First-principles data

Q: What does PET-OMAD-S (machine-learned potential) give for Ga3Au6Nb2Ta (#65)?
A: The volume is 16.7 Å³/atom.

Q: What does hybrid DFT (HSE06) give for In2S3 (#167) (-0.5% biaxial strain in the (10-10) plane)?
A: The volume is 22.0 Å³/atom.
Experimentally, unstrained In2S3 (R-3c) has a volume of 21.83 Å³/atom (diffraction).

Q: What does DFT (LDA) give for PtTiCaSrO6 (#82)?
A: The volume is 11.3 Å³/atom.

Q: What does DFT (LDA) give for Al4N3P (#8)?
A: The volume is 12.4 Å³/atom.

Task: estimate the r2SCAN+rVV10 result for WSn3SSe7 (#6).
Answer: volume 24.9 Å³/atom

Task: estimate the DFT (r2SCAN) result for Ga4N3As (P3m1) (+3% biaxial strain in the (10-10) plane).
Answer: volume 14.3 Å³/atom

Q: What does HSE12s give for Heusler ScCu2In (Fm-3m) (+2% biaxial strain in the (001) plane)?
A: The volume is 16.8 Å³/atom.
Experiment gives unstrained ScCu2In (Fm-3m) a volume of 16.09 Å³/atom (diffraction).

Q: What does DFT (PBEsol) give for corundum-type V2O3 (#167) (+0.8% uniaxial strain along [0001]) (remark: doubtful)?
A: The volume is 9.4 Å³/atom.
When unstrained V2O3 (R-3c) is measured, the volume is 9.91 Å³/atom (diffraction).

Q: What does HSE12s give for L21 GaNi2Mn (remark: doubtful)?
A: The volume is 12.8 Å³/atom.

Q: What does r2SCAN+D3(BJ)-ATM give for YP5 (#11) (+0.8% uniaxial strain along [010])?
A: The volume is 20.2 Å³/atom.

Q: What does DFT (r2SCAN) give for Ti3MoC3N (R3m)?
A: The volume is 10.0 Å³/atom.

Task: estimate the DFT (r2SCAN) result for Rh2Mg2Ge (#12).
Answer: volume 16.8 Å³/atom

Q: What does DFT (PBEsol) give for CaGe (Cmcm)?
A: The volume is 24.0 Å³/atom.

Task: estimate the DFT (r2SCAN) result for Cu2GaBSe4 (I-4).
Answer: volume 19.3 Å³/atom

Q: What does N12 give for Ga5InAs3Sb3 (#156) (+2.4% biaxial strain in the (0001) plane)?
A: The volume is 27.5 Å³/atom.

Q: What does DFT (PBEsol) give for Ga2BP3 (#36) (+0.75% uniaxial strain along [010])?
A: The volume is 16.8 Å³/atom.